Computed values

formula & space group & case & experiment & method & remark & result \\
\hline
Ca6MgAg2 & Immm & - & - & r2SCAN & - & mean atomic volume 32.9 Å^3/atom \\
NiMn5 & Amm2 & - & - & r2SCAN & - & E_form -0.07 eV per atom \\
Hg2Ge2AsP3 & C2 & interstitial Zn atom & - & a hydrogen-like model (on r2SCAN's band mass) & a hydrogen-like estimate & donor ionization energy ΔED from the conduction band edge 0.00 eV; distance of the deepest charge transition level from the closer band edge 0.01 eV \\
TaY4N5 (001) & I4 & - & - & r2SCAN & - & specific surface energy 1.12 J m⁻² \\
In7Cu8SbSe8S8 & C2 & - & - & r2SCAN, harmonic & - & lowest Γ-point optical phonon frequency (r2SCAN, negative if imaginary) -29 cm^-1; highest Γ-point phonon frequency without LO-TO splitting (r2SCAN) 305 cm^-1; r2SCAN minimum phonon frequency ω_min over cell-doubling modes (< 0 if imaginary) -31 cm^-1; r2SCAN imaginary soft-mode frequency (most negative value, 0 if none) -31 cm^-1; highest phonon frequency calculated with r2SCAN 311 cm^-1 \\
Al2CoY (010) & Cmcm & no spin & - & r2SCAN & - & work function φ 2.64 eV \\
Cu2ZnSnSe4 & I-42m & (001) surface & - & r2SCAN & - & r²SCAN adsorption energy E_ads of molecularly adsorbed H2O -0.39 eV \\
Cu2Sc5Sb & I4/mcm & - & - & PBEsol & - & crystallographic density Dx 4.96 g/cm³; E_hull (compound itself excluded from the hull) 12 meV atom⁻¹; total density of states (TDOS) at EF 1.11 per eV per atom \\
ScMgNi & P-62m & (10-10) surface, no spin & - & r2SCAN & - & specific surface energy 1.28 J m⁻² \\
Fe5AlSi4 & P212121 & - & - & r2SCAN & - & crystallographic density Dx 6.18 g/cm³; E_hull (compound itself excluded from the hull) 39 meV atom⁻¹; cohesive energy Ec 4.82 eV per atom; total density of states (TDOS) at EF 0.49 per eV per atom \\
In7YN8 & Cm & - & - & r2SCAN & - & crystallographic density Dx 6.56 g/cm³; E_hull (compound itself excluded from the hull) 41 meV atom⁻¹; cohesive energy Ec 3.99 eV per atom \\
Ru4U2Y3 & C2/m & - & - & r2SCAN & - & crystallographic density Dx 10.72 g/cm³; E_hull (compound itself excluded from the hull) 221 meV atom⁻¹; cohesive energy Ec 5.66 eV per atom; total density of states (TDOS) at EF 0.80 per eV per atom \\
Hg2GeSiP4 & I-4 & - & - & r2SCAN & - & mean atomic volume 21.8 Å^3/atom \\
manganese metal & P4_132 & - & density = 7.29 g/cm³ (beta, 293 K); Mn (I-43m): cohesive energy = 2.92 eV per atom (0 K) & r2SCAN & - & crystallographic density Dx 6.39 g/cm³; E_hull (compound itself excluded from the hull) 21 meV atom⁻¹; cohesive energy Ec 3.21 eV per atom; total density of states (TDOS) at EF 0.32 per eV per atom \\
SrCaO2 & Pnma & - & - & r2SCAN & - & mean atomic volume 15.8 Å^3/atom \\
Sc6Ba5O14 & Cmc2_1 & site: Ba2 & - & an estimate of Ce³⁺'s light (PBEsol ΔSCF and a learned potential's force constants, scaled to measurement) & - & est. Ce(III) 5d-to-4f transition energy in emission 2.76 eV \\
MnCo4Ba5O14 (001) & P2_1 & - & - & r2SCAN+U & - & specific surface energy 0.80 J m⁻² \\
CdAg2GeTe2S2 & C2 & - & - & r2SCAN & - & E_form -0.31 eV per atom \\
Th3AsTe3 & P21/m & - & - & r2SCAN+rVV10 & - & crystallographic density Dx 8.25 g/cm³; E_hull (compound itself excluded from the hull) 43 meV atom⁻¹; cohesive energy Ec 5.66 eV per atom; total density of states (TDOS) at EF 0.59 per eV per atom \\
Hg7SrCs16I8Br24 & Cm & - & - & HSEsol & - & calculated direct gap Eg^dir 3.55 eV; calculated electronic band gap Eg with SOC included 3.33 eV; crystallographic density Dx 4.49 g/cm³; E_hull (compound itself excluded from the hull) 21 meV atom⁻¹ \\
Ti4ScN6 & Cmcm & dilute Zr dopant & - & r2SCAN & - & Zr solution enthalpy -4.31 eV; enthalpy of solution of Zr at saturation 0.04 eV; relaxation volume of the Zr solute 0.4 Å3 \\
MoTiN2 & Pmmn & dilute O dopant & - & r2SCAN & - & ΔH_sol(O on N site) -2.35 eV; E_sol(O_N) at the solubility limit 1.24 eV; volume change per O atom substituting for N 0.9 Å3 \\
Nb5MgB2 (001) & I4/mcm & - & - & r2SCAN & - & work function φ 3.73 eV \\
SnZr3O8 & P2 & - & - & r2SCAN & - & crystallographic density Dx 5.85 g/cm³; E_hull (compound itself excluded from the hull) 46 meV atom⁻¹; cohesive energy Ec 6.82 eV per atom \\